1. CdCl2, sheet: SCAN E_vac − E_VBM 8.4 eV
2. CuPt-ordered Ga0.5Al0.5As: GGA-PBE (remark: without LO-TO splitting) highest Γ-point phonon frequency 349 cm-1
3. W3Mo5 (space group P2/m): GGA-PBE (remark: doubtful) density of states within about 0.2 eV of the Fermi energy 0.523 states/eV per atom
4. fcc metallic rhodium: GGA-PBEsol density of states within about 0.2 eV of the Fermi energy 1.292 states/eV per atom, mean Fermi speed 6.161 10⁵ m/s, Voigt–Reuss–Hill shear modulus 175.9 GPa, Hill Young's modulus E_H 440.9 GPa, C11 473.4 GPa, C12 209.6 GPa [experiment: shear modulus = 150 GPa (fcc, 293 K), Young's modulus = 370 GPa, C11 = 412.6 GPa (single crystal, 300 K), C12 = 194 GPa (fcc, 300 K)]
5. K3As (tripotassium arsenide) (space group P63/mmc): PET-OMAD-S+D3(BJ) (machine-learned potential) C44 6.00 GPa, ν_VRH 0.268, polycrystalline P-wave velocity 3.390 km/s, shear sound speed (polycrystalline) 1.909 km/s, Debye characteristic temperature from elastic data 196.0 K
6. ordered YIn0.5Ga0.5Se3 (space group P-6m2): GGA-PBEsol formation energy per atom -1.1 eV per atom
7. CsCl-type caesium bromide, +2.4% isotropic strain within the (110) plane: LDA total energy per atom referenced to zero strain 5.027 meV/atom, mean in-plane stress σ_∥ (positive = tensile) 0.869 GPa
8. rutile MoO2 (space group P42/mnm): GGA-PBEsol mass per unit volume 6.573 g/cm³, average nearest-neighbor distance 1.953 angstrom, lattice constant a 4.903 angstrom, unit-cell parameter c 2.690 angstrom, avg. NN distance at the Mo site (6 neighbors) 2.001 angstrom [experiment: a = 4.847, c = 2.814 Å (diffraction); MoO2 (tugarinovite, P21/c): density = 6.46 g/cm³]